At the DFT (PBE) level, As3 In4 N1 in R3m, No. 160 (+2.4% isotropic strain within the (10-10) plane) shows a calculated band gap of 0.0 eV.
At the DFT (PBEsol) level, SbBPAs in R3m shows a volume of 20 Å³/atom.
At the PBE+D3(BJ) level, Br1 Sb1 Zn2 in R3m, No. 160 shows a volume of 29 Å³/atom.
At the DFT (PBE) level, GeSi2O6 in C2 (+1.5% biaxial strain in the (010) plane, other dimensions held) shows an energy relative to the unstrained cell of 1.708 meV/atom and a mean in-plane stress, positive in tension of 1.543 GPa.
According to SevenNet-0 (machine-learned potential), MgAg2SiS4 in I-4 has a lowest optical phonon at the zone centre (negative if imaginary) of 38.09 cm⁻¹.
At the DFT (LDA) level, O6 Pb1 Ru2 Sn1 in R3, No. 146 (remark: doubtful) shows a density of states within about 0.2 eV of the Fermi level of 0.316 states/eV per atom.
At the SevenNet-0 (machine-learned potential) level, cubic ScLaO3 shows a shear modulus (Hill average) of 85.48 GPa, a Young's modulus (Hill average) of 218.0 GPa, an elastic constant C11 of 313.9 GPa, an elastic constant C12 of 85.61 GPa, an elastic constant C44 of 70.34 GPa and a Poisson's ratio (Hill average) of 0.275.
At the MACE-MPA-0 (machine-learned potential) level, C15 yttrium dialuminide (at 2 gigapascals) shows a lowest optical phonon at the zone centre (negative if imaginary) of 121.9 cm⁻¹.
According to DFT (PBE), Ge2 N8 Si3 Sn1 in Pm, No. 6 has a formation energy of -0.4 eV/atom.
According to MACE-MPA-0 (machine-learned potential), Ni1 Pd5 Si3 in Amm2, No. 38 has a shear modulus (Hill average) of 39.60 GPa, a Young's modulus (Hill average) of 110.0 GPa, a Poisson's ratio (Hill average) of 0.389, a longitudinal speed of sound in a polycrystal of 4.957 km/s, a transverse speed of sound in a polycrystal of 2.111 km/s and an elastic Debye temperature of 294.7 K.
At the DFT (PBEsol) level, Pt4Pd in C2/m (-1% biaxial strain in the (001) plane) shows a lattice constant a of 9.078 Å, a lattice constant b of 2.736 Å, a lattice constant c of 6.805 Å, a density of 19.87 g/cm³, a mean distance to the nearest neighbour of 2.733 Å and a shortest distance from Pt to its first shell of neighbours of 2.731 Å.
According to PET-OMAD-S+D3(BJ) (machine-learned potential), Cs2HF in R-3m has a lowest optical phonon at the zone centre (negative if imaginary) of 48.96 cm⁻¹.
According to DFT (PBEsol), B2 AlNi has a density of 6.070 g/cm³, a mean distance to the nearest neighbour of 2.478 Å, a lattice constant a of 2.862 Å and a mean distance from the Ni site to its 8 nearest neighbours of 2.478 Å. In the lab, it shows a density of 5.9 g/cm³ (B2) and a = 2.881 Å (diffraction).
According to DFT (r2SCAN), C3 Ge2 Pb1 in P3m1, No. 156 (uniaxially strained by -1.5% along [0001]) has a mean transverse strain of 0.236 %.
At the DFT (PBE) level, GaAlO3 in R32 (at 5 GPa) shows a calculated band gap of 4.0 eV. In experiments on GaAlO3 (alloy, R-3c), the band gap is 6.45 eV (film, XPS energy-loss onset).
At the PET-OMAD-S (machine-learned potential) level, Al2 Ca1 O6 Zr1 in I-42m, No. 121 (at 5 gigapascals) shows a volume of 10 Å³/atom.
According to WC, Ge4 Ni3 Pt1 in Pmc2_1, No. 26 has a formation energy of -0.3 eV/atom.
According to DFT (PBE), Se5 Ta1 V1 in I4mm, No. 107 (at 2 gigapascals) has a volume of 36 Å³/atom.
According to PET-OMat-S (machine-learned potential), Al6 Cu1 Ni4 Pt1 in Pm, No. 6 has a formation energy of -0.6 eV/atom.
At the WC level, Nb3MoO8 in Cmmm shows a density of states within about 0.4 eV of the Fermi level of 0.426 states/eV per atom, a spin polarisation near the Fermi level of -7.77 % and a largest spin moment on one atom of 1.503 μB.
At the DFT (LDA) level, In1 N3 Sc1 Y1 in P3m1, No. 156 shows a volume of 12 Å³/atom.
At the DFT (PBE) level, Sb4 Sc1 Y1 in Amm2, No. 38 (at 1 gigapascals) shows a density of states within about 0.2 eV of the Fermi level of 0.540 states/eV per atom.
At the rVV10 level, TiSnS3Se in P3m1 shows a formation energy of -0.9 eV/atom.
According to PET-OMat-S (machine-learned potential), Ge2 Hf2 O10 Zr1 in R3m, No. 160 has a shear modulus (Hill average) of 70.06 GPa, a Young's modulus (Hill average) of 190.5 GPa, an elastic constant C11 of 322.8 GPa, an elastic constant C12 of 167.6 GPa, an elastic constant C13 of 201.5 GPa and an elastic constant C33 of 257.6 GPa.
At the DFT (r2SCAN) level, ZrTi3N4Cl4 in Cmm2 shows a calculated band gap of 1.2 eV.
According to DFT (PBEsol), vacancy-ordered double perovskite Rb2SeBr6 in Fm-3m, No. 225 has a bulk modulus of 14 GPa.
According to DFT (PBE), barium monoselenide (BaSe) in Fm-3m, No. 225 (lattice parameters set to BaS values) has a bulk modulus of 56 GPa. Experiment gives unstrained BaSe (Fm-3m) a bulk modulus of 39.6 GPa (298 K, isothermal).
According to DFT (PBE), TiSn3O8 in I-42m has a volume of 12 Å³/atom.
According to DFT (PBE), InGa2AlO6 in R3 (R3 order with 54% unlike pairs) has a volume of 10 Å³/atom.
According to DFT (PBEsol), C1 O8 Si3 in C2, No. 5 (+0.75% isotropic strain within the (001) plane) has a lattice constant a of 6.618 Å, a lattice constant b of 6.610 Å, a lattice constant c of 6.515 Å, a density of 2.614 g/cm³, a mean distance to the nearest neighbour of 1.522 Å and a shortest distance from O to its first shell of neighbours of 1.384 Å.
At the DFT (PBE) level, Al1 Cr2 O6 V1 in R3, No. 146 (+2% isotropic strain within the (0001) plane) (remark: not the ground state) shows a calculated band gap of 0.2 eV.
At the DFT (r2SCAN) level, Ge2 Ru2 Th1 in I4/mmm, No. 139 (under uniaxial strain of +1.6% in the [110] direction, other dimensions fixed) (remark: without LO-TO splitting) shows a highest zone-center phonon frequency of 278 cm-1.